Task: estimate the r2SCAN result for Mo2CoNiSi2 (molybdenum cobalt nickel silicide) (No. 216).
Answer: atomic volume 14.1 Å^3/atom

Q: What does r2SCAN give for the U-Pd-Al compound UPd2Al3 (No. 191) (remark: not the ground state)?
A: The atomic volume is 17.7 Å^3/atom.

Task: estimate the MACE-MPA-0 (machine-learned potential) result for the V-Mn-Co compound V6MnCo (No. 65) (under an applied pressure of 2.5 GPa).
Answer: atomic volume 12.5 Å^3/atom

Q: What does MACE-MPA-0 (machine-learned potential) give for SnAl4GeTe2 (No. 82) (-2.4% axial strain in the [110] direction)?
A: The atomic volume is 28.7 Å^3/atom.

Task: estimate the PBEsol result for SnB2TiO6 (R-3).
Answer: atomic volume 11.0 Å^3/atom

Task: estimate the PBEsol result for Zn3Hg3Se4Te2 (No. 156).
Answer: atomic volume 27.4 Å^3/atom

Task: estimate the LDA result for SiSn (No. 8) ((001) biaxial strain, ε = -0.5%).
Answer: atomic volume 27.8 Å^3/atom

Experiment gives unstrained UReB3 (P63/mmc) a volume of 11.40 Å³/atom (diffraction).
Task: estimate the HSE06 result for UReB3 (P63/mmc) (+3.6% biaxial strain in the (0001) plane).
Answer: atomic volume 11.8 Å^3/atom

Q: What does PBEsol give for Ge5SSe3Te (No. 160) (ordered, space group R3m, 14% unlike pairs)?
A: The atomic volume is 22.2 Å^3/atom.

Task: estimate the PBEsol result for SrNiPdSi (strontium nickel palladium silicide) (No. 160).
Answer: atomic volume 19.5 Å^3/atom

Q: What does r2SCAN give for BiCo2SbO6 (No. 148) (nonmagnetic calculation)?
A: The atomic volume is 13.3 Å^3/atom.

Task: estimate the PET-MAD-S 1.6 (machine-learned potential) result for 211 MAX phase AlNb2C (+3.6% axial strain in the [11-20] direction).
Answer: atomic volume 14.8 Å^3/atom

Task: estimate the SevenNet-0 (machine-learned potential) result for MgLa2 (I4/mmm) (remark: doubtful: it relaxed to a cell whose proportions differ from the given one's by over 8%).
Answer: atomic volume 33.3 Å^3/atom

Q: What does MS1 give for MnCo2Ga3 (P4/mmm) (remark: doubtful)?
A: The atomic volume is 12.1 Å^3/atom.

As measured, C23H11F5O2S2 (P-1) has a volume of 11.21 Å³/atom (293 K, diffraction).
Q: What does rVV10 give for C23H11F5O2S2 (No. 2)?
A: The atomic volume is 10.5 Å^3/atom.

Measurements on Sr2CoWO6 (P21/c) find a volume of 12.39 Å³/atom (diffraction).
Task: estimate the PBEsol result for Sr2CoWO6 (strontium cobalt tungsten oxide) (No. 225).
Answer: atomic volume 12.1 Å^3/atom

Task: estimate the PET-OMat-S (machine-learned potential) result for NbPd2 (Immm).
Answer: atomic volume 16.0 Å^3/atom

When SrRuO3 (Pnma) at ambient pressure is measured, the volume is 12.08 Å³/atom (diffraction).
Q: What does MACE-MPA-0 (machine-learned potential) give for SrRuO3 (strontium ruthenium oxide) (No. 186) (under an applied pressure of 20 GPa)?
A: The atomic volume is 11.8 Å^3/atom.

Q: What does r²SCAN+rVV10 give for FeSi (iron silicide) (No. 221) ((111) biaxial strain, ε = +1.5%)?
A: The atomic volume is 10.3 Å^3/atom.

Task: estimate the PET-MAD-S 1.6 (machine-learned potential) result for Zn7S5SeTe (No. 160) (+1.5% axial strain in the [0001] direction).
Answer: atomic volume 21.4 Å^3/atom

As measured, InNbO4 (P2/c) has a volume of 11.96 Å³/atom (diffraction).
Q: What does SevenNet-0 (machine-learned potential) give for InNbO4 (P2/c)?
A: The atomic volume is 12.6 Å^3/atom.

Q: What does PBEsol give for chalcopyrite CdSiAs2 (I-42d)?
A: The atomic volume is 23.8 Å^3/atom.

Task: estimate the PBEsol result for the V-Ta compound V2Ta5 (No. 139).
Answer: atomic volume 16.4 Å^3/atom

Task: estimate the SevenNet-0 (machine-learned potential) result for CuBiO2 (copper bismuth oxide) (No. 28).
Answer: atomic volume 16.9 Å^3/atom